Computed values

Compound	Space group	Case	expt.	Theory	Result
Er2VC2	Pnma	-	-	PBE	volume per atom 16.1 Å3/atom
cubic CTa	-	+2.25% (110) biaxial strain	unstrained CTa (Fm-3m): volume 11.04 Å³/atom (diffraction)	PET-OMat-S (machine-learned potential)	volume per atom 11.5 Å3/atom
Li3AuB4C4	P2/m	-	-	r2SCAN	D(E) averaged from about 0.4 eV below to about 0.4 eV above E$_F$ 0.061 states/eV per atom
willemite-II N$_4$Si$_3$	-	+3% uniaxial strain parallel to [001]	unstrained N4Si3 (hexagonal): density 3180 kg/m³	PBE	volumetric mass density 3.381 g/cm³; avg. NN distance r$_{NN}$ 1.758 Å; shortest Si–neighbor distance in the first coordination shell 1.757 Å; distance from silicon to the furthest atom in its first coordination sphere 1.764 Å; mean transverse strain ε$_{trans}$ -1.029 %